Simulation summary

| Formula | Symmetry | System | Method | Calculated band-gap energy [eV] | measured |
|---|---|---|---|---|---|
| ceria (cerium(IV) oxide) | - | - | PBEsol | 1.96 | band gap 3.23 eV (fluorite, diffuse reflectance) |
| WMn | Cmmm | +3.38% shear strain between [100] and [001] | vdW-DF-cx | 0.00 | - |